DFT results

We ran vdW-DF2 on orthorhombic LaAu (space group Pnma) and found that its unit-cell edge length a is 7.873 Å, its cell parameter along the b axis is 5.057 Å and its lattice constant c is 6.170 Å. Experimentally, it has a = 7.605 Å (single crystal, 295 K, single-crystal X-ray diffraction, on the paper's own axes). When BaMnO3 (space group P63mc) (on the r2SCAN+rVV10 structure) is calculated with HSE (remark: on the structure from r²SCAN+rVV10), the high-frequency dielectric constant is 4.57. We ran GGA-PBE on orthorhombic Pb3(B3O7)(NO3) (space group Pnma) and found that its unit-cell edge length a is 10.685 Å and its cell parameter along the b axis is 8.216 Å. Experimentally, it has a = 10.348, b = 7.891, c = 11.212 Å (293 K, diffraction, on the paper's own axes). When CrB-type ScSi is calculated with AM05, the E_f is -0.9 eV per atom. When hexagonal Na3Sb (space group P6_3/mmc) is calculated with PBE+D3, the unit-cell edge length a is 5.254 Å and the lattice constant c is 9.317 Å. Experimentally, it has a = 5.355, c = 9.496 Å (Na3As type). We ran GGA-PBE on tetragonal Li2EuGeS4 (space group I-42m) and found that its atomic volume is 21 Å³ per atom. We ran HSE on D022 VNi3 (space group I4/mmm) and found that its unit-cell edge length a is 3.477 Å and its lattice constant c is 7.117 Å. When it is measured, a = 3.542, c = 7.173 Å (D022). When chalcopyrite CuAlS2 (space group I-42d) (on the r2SCAN structure) is calculated with AFQMC (remark: in a supercell of 8 atoms, carried to the infinite crystal by the RPA), the atomic volume is 18 Å³ per atom. Experiment gives it a volume of 18.38 Å³/atom (diffraction). We ran rVV10 on monoclinic KYbSiS4 (space group P2_1) and found that its Yb spin moment is 0.59 μ_B. We ran rVV10 on full-Heusler Co2FeGa and found that its unit-cell edge length a is 5.746 Å. Experimentally, it has a = 5.737 Å. We ran HSE on β-K2SO4-type Ba2SiO4 (on the r2SCAN structure) and found that its computed Eg^dir is 6.42 eV. We ran vdW-DF-cx on Ti3GeC2 (space group P63/mmc) and found that its bulk modulus B0 is 189 GPa. Experiment gives Ti3GeC2 (P63/mmc) a bulk modulus of 179 GPa (anvil cell compression).